DFT results

Pt<sub>5</sub>PdGe<sub>2</sub>Si [Amm2], under 3 GPa pressure by DFT-PBEsol => mean atomic volume 14.6 Å^3/atom
Ga<sub>3</sub>Al<sub>2</sub>InN<sub>3</sub>P<sub>3</sub> [P31m], (11-20) biaxial strain, ε = +1.5% by PET-MAD-S 1.6 (machine-learned potential) => mean atomic volume 16.2 Å^3/atom
A-La<sub>2</sub>O<sub>3</sub>, (0001) biaxial strain, ε = +0.5% by PBE+D3(BJ) => mean atomic volume 16.5 Å^3/atom [expt.: unstrained La2O3 (Ia-3): volume 18.62 Å³/atom (diffraction)]
ordered CdS<sub>0.5</sub>Te<sub>0.5</sub> [Cm] by DFT-PBEsol => mean atomic volume 29.2 Å^3/atom
h-MgO [P63/mmc] by SevenNet-l3i5 (machine-learned potential) => mean atomic volume 11.4 Å^3/atom [expt.: MgO (Fm-3m): volume 9.34 Å³/atom (diffraction)]
CrN [I4/mmm], (001) biaxial strain, ε = +1% by SevenNet-l3i5 (machine-learned potential) => mean atomic volume 9.0 Å^3/atom [expt.: unstrained CrN (Fm-3m): volume 8.92 Å³/atom (diffraction)]
NaCuO [I4/mmm] by DFT-PBE => mean atomic volume 15.7 Å^3/atom [expt.: volume 15.27 Å³/atom (diffraction)]
LaBiAl<sub>2</sub>O<sub>6</sub> [I-42m] by SevenNet-l3i5 (machine-learned potential) => mean atomic volume 11.1 Å^3/atom
2H-AlN by DFT-PBE => mean atomic volume 10.6 Å^3/atom [expt.: volume 10.43 Å³/atom (diffraction)]
MoCo<sub>3</sub>Ge<sub>4</sub> [R3] by MACE-MPA-0 (machine-learned potential) => mean atomic volume 13.3 Å^3/atom
C15 ZrZn<sub>2</sub> [Fd-3m] by DFT-r2SCAN => mean atomic volume 16.5 Å^3/atom [expt.: volume 16.86 Å³/atom (diffraction)]
zinc-blende BeSe, uniaxial strain ε = +2% along [110] by DFT-PBEsol => mean atomic volume 17.1 Å^3/atom
Co<sub>2</sub>Ni<sub>2</sub>CuPd [P3m1], uniaxial strain ε = +1% along [0001] by MACE-MPA-0 (machine-learned potential) => mean atomic volume 12.1 Å^3/atom
ordered In<sub>0.875</sub>Ga<sub>0.125</sub>Te<sub>0.5</sub>Se<sub>0.5</sub> [Pm], uniaxial strain ε = -2% along [100] by MACE-MPA-0+D3(BJ) (machine-learned potential) => mean atomic volume 31.7 Å^3/atom
rock-salt InSb [Fm-3m], (001) biaxial strain, ε = +1.5% by DFT-r2SCAN => mean atomic volume 28.9 Å^3/atom [expt.: unstrained InSb (F-43m): volume 33.85 Å³/atom (diffraction)]
InGa2PSb2 [I-4m2] by PET-MAD-S 1.6 (machine-learned potential) => mean atomic volume 27.7 Å^3/atom
Co3Ni2Si10 [C2/m] by DFT-PBE => mean atomic volume 12.9 Å^3/atom
HfTi<sub>4</sub>V<sub>2</sub>N<sub>7</sub> [R3m] by GFN1-xTB (tight binding) => mean atomic volume 8.8 Å^3/atom
rock-salt TiN [Fm-3m], uniaxial strain ε = -0.5% along [110] by DFT-r2SCAN => mean atomic volume 9.5 Å^3/atom [expt.: unstrained TiN (Fm-3m): volume 9.49 Å³/atom (diffraction)]
C<sub>3</sub>Si [P-4m2], (001) biaxial strain, ε = -2% by PET-OMAD-S (machine-learned potential) => mean atomic volume 7.7 Å^3/atom
ordered In<sub>0.5</sub>Ga<sub>1.5</sub>O<sub>3</sub> [Cm], (010) biaxial strain, ε = -3% by DFT-PBE => mean atomic volume 11.4 Å^3/atom
stannite-type Cu<sub>2</sub>CdSnSe<sub>4</sub> by DFT (LDA) => mean atomic volume 23.6 Å^3/atom [expt.: volume 24.26 Å³/atom (diffraction)]
MoN [P6<sub>3</sub>/mmc] by DFT (LDA) => mean atomic volume 9.7 Å^3/atom [expt.: MoN (P63mc): volume 10.01 Å³/atom (diffraction)]
NaAuH<sub>2</sub>O<sub>2</sub> [Pm] by DFT-PBEsol => mean atomic volume 10.8 Å^3/atom